Simulation summary

Within r²SCAN+SOC, Si substituting for Ge in TaGe2 (space group P3212) (1 in 18) is found to have a density of states within about 0.4 eV of the Fermi level of 0.298 states/eV per atom. A neutral Ni-on-Ga antisite (4-fold site) in Y2Ni4Ga3Si (space group P-4m2) (30-atom cell, from the pure elements) was studied in MACE-MPA-0 (machine-learned potential), where its defect formation energy equals 0.87 eV. Within PBEsol, Fe2Co5Ge (space group Pbam) is found to have a lattice constant a of 4.871 Å, a lattice constant b of 9.698 Å, a lattice constant c of 3.658 Å, a density of 9.206 g/cm³, a mean distance to the nearest neighbour of 2.393 Å and a shortest distance between two atoms of 2.376 Å. a (11-20)-oriented SrMgZn2 surface (space group R-3m) (d_slab = 9.2 Å) was studied in LDA (remark: doubtful: it includes the strain energy of another functional's geometry), where its surface energy equals 0.79 J/m². Within MGGAC, Y4SiSbTe2 (space group P2/m) is found to have a density of states within about 0.4 eV of the Fermi level of 0.274 states/eV per atom. Br_I in a sheet of thorium nitride iodide (12.5% Br doping) was studied in HISS+SOC, where its calculated widest gap near the Fermi level equals 4.262 eV and its calculated gap between filled and empty levels equals 4.262 eV. The (010) surface of Co3NiCu3 (space group Imm2) (5.2 Å film) was studied in r2SCAN, where its work function equals 4.55 eV. Within HSE06, CoIrAl2O8 (space group Immm) (remark: doubtful) is found to have a largest spin moment on one atom of 0.929 μB. Within r2SCAN, AgRa2ReS6 (space group Fm-3m) is found to have a density of states within about 0.4 eV of the Fermi level of 0.728 states/eV per atom. F_O (site 2 of 2) in TaV2MoO6 (space group P1) (substitution level 1/18) was studied in SOGGA (remark: doubtful: it includes the strain energy of another functional's geometry), where its substitution energy equals 1.28 eV. Within DD-RSH-CAM, H_O in LiNbO3-type magnesium titanium trioxide (substitution level 1/24) (remark: doubtful) is found to have a calculated widest gap near the Fermi level of 3.879 eV. In the lab, undoped MgTiO3 (geikielite, R-3) shows a band gap of 3.7 eV. LaRhPdGa2 (space group P4/nmm) was studied in PET-OMat-S (machine-learned potential), where its volume equals 19.6 Å³ per atom. Within r2SCAN, Mg4SiGeO8 (space group Pmc21) is found to have a density of 3.663 g/cm³, a mean distance to the nearest neighbour of 1.797 Å, a lattice constant a of 5.986 Å, a lattice constant b of 4.829 Å, a lattice constant c of 10.22 Å and a mean distance from Si to its 4 nearest neighbours of 1.645 Å. Sn_Si in wurtzite-derived beryllium silicon nitride (substitution level 1/8) was studied in r²SCAN+rVV10 (remark: doubtful: the cell isn't fully relaxed), where its substitution energy equals 4.56 eV. YPd3Au4 (space group Immm) was studied in GAM (remark: doubtful: it includes the strain energy of another functional's geometry), where its energy of formation equals -0.37 eV per atom. Rb2MnF5 (space group P4/mmm) was studied in r2SCAN (remark: not the ground state), where its elastic constant C44 equals 11.72 GPa, its largest spin moment on one atom equals 3.728 μB, its Poisson's ratio (Hill average) equals 0.278, its longitudinal speed of sound in a polycrystal equals 3.440 km/s, its transverse speed of sound in a polycrystal equals 1.909 km/s and its elastic Debye temperature equals 238.2 K. Experiment gives it an ordered moment of 3.3 μB (for Mn, give or take 0.1, by neutron diffraction, on a powder). Au substituting for Ag (7-fold site) in LaAg8Te6 (space group R-3) (1 in 16) was studied in PET-MAD-S 1.6 (machine-learned potential), where its substitution energy equals 0.17 eV. Within r2SCAN, the (101) surface of Ir2AuSi2 (space group I4/mmm) (3.5 Å film) is found to have a calculated band gap of 0.00 eV. a (010)-oriented In2Ga2As3Sb surface (space group Cm) (d_slab = 4.2 Å) was studied in r2SCAN, where its electron affinity equals 3.58 eV. A (11-20) film of Rb3HCl2 (about 9 Å thick ({110} on the underlying cubic axes), with Cs for the outermost Rb) was studied in PBEsol, where its height between the outermost atoms equals 7.297 Å and its distance from a replaced site to the nearest atom of the rest of the film equals 3.301 Å. Within MS-B86bl, Sb substituting for Bi (site 1 of 2) in Ca2Bi2O7 (space group Imma) (1 in 8) (remark: doubtful: it includes the strain energy of another functional's geometry) is found to have a substitution energy of -2.44 eV. Within MS0, a (110)-oriented Au8Ag surface (space group I4/mmm) (d_slab = 12.2 Å) is found to have a density of states within about 0.2 eV of the Fermi level of 0.324 states/eV per atom. Ba3CaRh2O9 (space group P-3m1) was studied in r²SCAN+rVV10, where its density of states within about 0.4 eV of the Fermi level equals 0.306 states/eV per atom, its spin polarisation near the Fermi level equals -83.94 % and its largest spin moment on one atom equals 0.985 μB. Within HSE06, V_Na^{×} (site 1 of 2) in C14 Laves phase Na2Ba (space group P63/mmc) (barium-rich, 36 atoms/cell) (remark: doubtful: it includes the strain energy of another functional's geometry) is found to have a defect formation energy of 0.56 eV. Co_Pt (site 4 of 5) in Pt5Cu3 (space group P1) (substitution level 1/15) was studied in PBEsol, where its density of states within about 0.4 eV of the Fermi level equals 0.911 states/eV per atom, its spin polarisation near the Fermi level equals -11.55 %, its net spin moment of the cell equals 2.699 μB and its largest spin moment on one atom equals 1.881 μB. Within HSE06, F_O (next to 1 Nb) in Mg3Nb2O8 (space group C2/m) (substitution level 1/16) (remark: doubtful: it includes the strain energy of another functional's geometry) is found to have a substitution energy of 0.80 eV. V2HfTa2C5 (space group R3m) was studied in r2SCAN, where its density of states within about 0.4 eV of the Fermi level equals 0.351 states/eV per atom. A neutral Cu-on-Hf antisite (14-fold site) in Hf4CuZn3 (space group P4/mmm) (32-atom cell) was studied in rev-vdW-DF2, where its density of states within about 0.4 eV of the Fermi level equals 0.703 states/eV per atom. ZrNi2Si3 (space group C2/m) was studied in TASK, where its density of states within about 0.4 eV of the Fermi level equals 0.335 states/eV per atom. Within OFR2, Ca2CdO3 (space group Immm) (remark: doubtful) is found to have a hole mass (harmonic mean over directions) of 1.173 m_e. Cd_V in ilmenite-type CuVO3 (space group R-3) (substitution level 1/8) was studied in r2SCAN, where its lattice constant a equals 5.008 Å, its lattice constant c equals 13.94 Å, its mean distance from the doped site to its 3 nearest neighbours equals 2.108 Å and its change in volume per atom equals 2.407 %. Within r2SCAN, ScAuCuGa (space group F-43m) is found to have a density of states within about 0.2 eV of the Fermi level of 0.346 states/eV per atom and a mean Fermi velocity of 6.677 10⁵ m/s.